Lattice constant c, by material and method

### melilite-type Ba2CuGe2O7
| source | value | notes |
|---|---|---|
| DFT-HSE06 | 5.454 Å | calculated |
| DFT-r2SCAN | 5.415 Å | calculated |
| expt. | 5.449 Å | polycrystal, 295 K, X-ray diffraction |

### NaTbSe2 (R-3m)
| source | value | notes |
|---|---|---|
| DFT-PBEsol | 20.63 Å | calculated |
| expt. | 20.8 Å | α-NaFeO2 type, hexagonal axes |

### LiPdGaF6 (P-31c)
| source | value | notes |
|---|---|---|
| DFT-r2SCAN | 9.166 Å | calculated |
| expt. | 9.237 Å | single crystal, single-crystal four-circle diffractometry |

### Rb4PbBr6 (R-3c)
| source | value | notes |
|---|---|---|
| DFT-r2SCAN | 16.56 Å | calculated |
| DFT-HSE06 | 16.68 Å | calculated |
| expt. | 16.478 Å | diffraction |

### Pd5InSe (P4/mmm)
| source | value | notes |
|---|---|---|
| DFT-r2SCAN | 7.075 Å | calculated |
| expt. | 6.983 Å | powder XRD |
| expt. | 6.986 Å | powder diffraction |

### tI32-BaGe3
| source | value | notes |
|---|---|---|
| DFT-r2SCAN | 12.92 Å | calculated |
| DFT-PBEsol | 12.73 Å | calculated |
| expt. | 12.795 Å | 293 K, synchrotron powder XRD |

### ThNi2B2C (I4/mmm)
| source | value | notes |
|---|---|---|
| DFT-r2SCAN | 10.11 Å | calculated |
| expt. | 10.19 Å | polycrystal, powder X-ray diffraction |

### Nb2SB MAX phase
| source | value | notes |
|---|---|---|
| DFT-PBEsol | 11.49 Å | calculated |
| expt. | 11.55 Å | 293 K, powder XRD |

### layered LiTiS2 (P-3m1)
| source | value | notes |
|---|---|---|
| DFT (LDA) | 6.066 Å | calculated |
| DFT-PBEsol | 6.154 Å | calculated |
| expt. | 6.188 Å | diffraction |
| expt. | 6.195 Å | - |

### YbAuIn (P-62m)
| source | value | notes |
|---|---|---|
| DFT-r2SCAN | 3.871 Å | calculated |
| expt. | 4.027 Å | diffraction |
| expt. | 4.029 Å | - |
| expt. | 4.029 Å | 293 K, diffraction |

### CsSmS2 (P63/mmc)
| source | value | notes |
|---|---|---|
| DFT-PBEsol | 15.72 Å | calculated |
| expt. | 16.011 Å | - |

### defect chalcopyrite CoGa2S4
| source | value | notes |
|---|---|---|
| DFT-r2SCAN | 10.4 Å | calculated |
| expt. | 10.393 Å | α |